Calculated properties

[DFT-PBE] GeSi9 (R3m), neutral Si-on-Ge antisite, 40-atom cell: calculated maximum gap around the Fermi energy = 0.559 eV, calculated energy separation between the highest filled and lowest empty states = 0.559 eV
[DFT-r2SCAN] MoSSe (Cm, No. 8), iodine at the sulfur position (site 4 of 4), 1 of 8 replaced: calculated maximum gap around the Fermi energy = 0.511 eV, calculated energy separation between the highest filled and lowest empty states = 0.000 eV [experimental value: MoSSe (P3m1): optical gap 1.78 eV (film, 1 layer, 0 K, photoluminescence of the neutral exciton)]
[r2SCAN0] Al2NP (R3m, No. 160), neutral phosphorus-on-aluminum antisite (4-fold site), 28-atom simulation cell: calculated maximum gap around the Fermi energy = 0.762 eV, calculated energy separation between the highest filled and lowest empty states = 0.000 eV
[PBE0] SnPbSTe (R3m, No. 160): calculated maximum gap around the Fermi energy = 1.239 eV, calculated energy separation between the highest filled and lowest empty states = 1.239 eV